Simulation summary

With rVV10, we obtain for Na2ScBiSb [P4/nmm, tetragonal] a density of states within about 0.2 eV of the Fermi level of 0.784 states/eV per atom.
With DFT-PBE, we obtain for NaMgAs [P4/nmm] (-0.75% uniaxial strain along [001]) (remark: doubtful) a mean electronic relative permittivity of 8.466.
Calculations on wurtzite CdO [P63mc] (+1% biaxial strain in the (0001) plane) with DFT-PBEsol yield a volume of 16 Å³/atom. When unstrained CdO (Fm-3m) is measured, the volume is 12.94 Å³/atom (diffraction).
Calculations on face-centered cubic Mg with revPBE (remark: doubtful) yield a mean Fermi velocity of 11.27 10⁵ m/s.
With DFT (LDA), we obtain for ZrMoN2 [P-3m1] (on the lattice of NbMoN2) a density of states within about 0.2 eV of the Fermi level of 0.282 states/eV per atom.
With PET-OMAD-S+D3(BJ) (machine-learned potential), we obtain for Y2ScInN4 [P2/m] a volume of 13 Å³/atom.
With PBE+D3(BJ), we obtain for Mg2AsCl [R3m, rhombohedral] a bulk modulus of 30 GPa.
Calculations on B2SbAs [P-4m2, tetragonal] with DFT-r2SCAN yield a bulk modulus of 119 GPa.